PET-MAD-S 1.6 (machine-learned potential) predicts that Hg2Zn3S2Te3 [Imm2] has a ΔHf of -0.50 eV/atom.
DFT (LDA) gives AgCuBi [I4mm] (with the lattice vectors of AgCuIn) an electronic density of states near the Fermi level (within about 0.2 eV) of 0.259 states/eV per atom and a ⟨vF⟩ of 11.79 10⁵ m/s.
DFT (r2SCAN) gives CuAl3As2Se2 [P-4m2] a lowest optical-branch frequency at the BZ center (negative for an imaginary mode) of 61.35 cm^-1, an orientation-averaged phonon thermal conductivity at room temperature of 10.59 W/m-K, a κL perpendicular to c at room temperature of 12.66 W/m-K, a κph ∥ c at room temperature of 6.440 W/m-K and an average lattice thermal conductivity of the isotopically pure crystal at room temperature of 10.74 W/m-K.
DFT (r2SCAN) predicts that Li4Mg3ZnAs4 [P-43m] has a calculated density of 3.412 g/cm3, a mean nearest-neighbour distance of 2.625 angstrom, a cell length a of 6.097 angstrom, an average nearest-neighbor distance around Mg (CN = 4) of 2.655 angstrom and an average nearest-neighbor distance around Zn (CN = 4) of 2.595 angstrom.
r²SCAN+D3(BJ) gives 1T-PtS2 [P-3m1] a cell volume per atom of 18.5 Å³/atom. When it is measured, the volume is 18.26 Å³/atom (diffraction).
hybrid DFT (HSE06) gives TiRu4Zn2Ge [P4/mmm] a ΔHf of -0.39 eV/atom.
PET-OMat-S (machine-learned potential) gives HgTl2PbBr4 [C2/m] a bulk elastic modulus of 10 GPa.
hybrid DFT (HSE06) gives TiRhCu2 [P4/mmm] a ΔHf of -0.32 eV/atom.
r²SCAN+SOC predicts that LaTiN2 [P4/mmm] has an electronic density of states near the Fermi level (within about 0.2 eV) of 0.349 states/eV per atom and a ⟨vF⟩ of 3.383 10⁵ m/s.
PET-OMat-S (machine-learned potential) predicts that AlPdGa [P-6m2] (remark: doubtful: the cell is unstable against strain in DFT) has an elastic tensor component C11 of 105.0 GPa, an elastic tensor component C12 of 147.4 GPa, an elastic tensor component C13 of 65.73 GPa, an elastic tensor component C33 of 140.1 GPa and an elastic tensor component C44 of -14.92 GPa.
CAM-B3LYP gives AgGa3As2Se2 [P-4m2] (+1.2% biaxial strain in the (110) plane) a computed energy band gap of 3.15 eV.
hybrid DFT (HSE06) gives NaLa2InTe4 [P2/m] (remark: without LO-TO splitting) a maximum zone-center phonon frequency (no LO-TO splitting) of 148 cm^-1.
MS-PBEl gives Mo2PtRh [Cmmm] a cell volume per atom of 14.7 Å³/atom.
PET-OMat-S+D3(BJ) (machine-learned potential) predicts that β-cristobalite SiO2 [I-42d] has a cell volume per atom of 14.7 Å³/atom. As measured, SiO2 (P3221) has a volume of 12.55 Å³/atom (diffraction).
hybrid DFT (HSE06) gives Ag2MnGeS4 [I-4] a magnetic moment of 0.00 μB per atom.
DFT (r2SCAN) predicts that fergusonite YTaO4 [C2/c] (remark: without LO-TO splitting) has a maximum zone-center phonon frequency (no LO-TO splitting) of 820 cm^-1. As measured, it has a highest zone-centre phonon of 825 cm⁻¹ (powder, Raman at room temperature).
PET-OMat-S (machine-learned potential) predicts that In5As3SO2 [Pmm2] (under uniaxial strain of +1.6% in the [100] direction) (remark: without LO-TO splitting) has a maximum zone-center phonon frequency (no LO-TO splitting) of 469 cm^-1.
rev-vdW-DF2 gives YGaSe3 [R3m] (remark: doubtful: the gap is so narrow that the bands may be inverted) an electron effective mass m* of 0.15 m₀.
DFT (r2SCAN) gives SnCd3STe3 [Pm] an electronic density of states near the Fermi level (within about 0.2 eV) of 0.158 states/eV per atom, a shear modulus (VRH average) of 13.13 GPa, a Young's modulus (Voigt–Reuss–Hill average) of 34.94 GPa, a Poisson's ratio (Hill) of 0.331, an isotropic aggregate VP of 2.828 km s⁻¹ and a transverse elastic wave velocity in the polycrystal of 1.423 km s⁻¹.
rev-vdW-DF2 predicts that 2H-WSe2 (under an applied pressure of 1 GPa) has a cell volume per atom of 20.2 Å³/atom. Measurements on WSe2 (P63/mmc) at ambient pressure find a volume of 20.15 Å³/atom (diffraction).
hybrid DFT (HSE06) predicts that Ca3Al3Si2NbO14 [P321] has a computed energy band gap of 5.60 eV.
DFT-PBEsol gives V3CoIr2 [C2/m] a cell volume per atom of 12.8 Å³/atom.
DFT-PBEsol gives NbW2MoC4 [Cmm2] an electrical resistivity at 300 K of 16.3 micro-ohm cm.
r²SCAN+rVV10 gives MnSiO3 [Pmma] (with the lattice vectors of CuSiO3) a magnetic moment of 1.00 μB per atom.